disodium sulfite (P-3) | r2SCANh | lattice constant a: 5.436 Å | length of lattice vector c: 6.040 Å [expt.: a = 5.451, c = 6.152 Å (hexagonal)]
jeppeite (potassium hexatitanate) (C2/m) | r2SCAN+D3 | volume per atom: 12.6 Å³ per atom [expt.: volume = 12.73 Å³/atom (diffraction)]
stephanite (Ag$_5$SbS$_4$) | RPBE (remark: it relaxed far from the starting structure) | lattice constant a: 7.632 Å | b lattice parameter: 13.173 Å | length of lattice vector c: 10.139 Å [expt.: a = 7.84, b = 12.47, c = 8.54 Å (diffraction, on the paper's own axes)]
BiSeI (Pnma) | OFR2 | heat of formation: -0.45 eV atom⁻¹ [expt.: formation enthalpy = -27.2 kcal/mol, or -0.393 eV/atom (vapour pressure measurement)]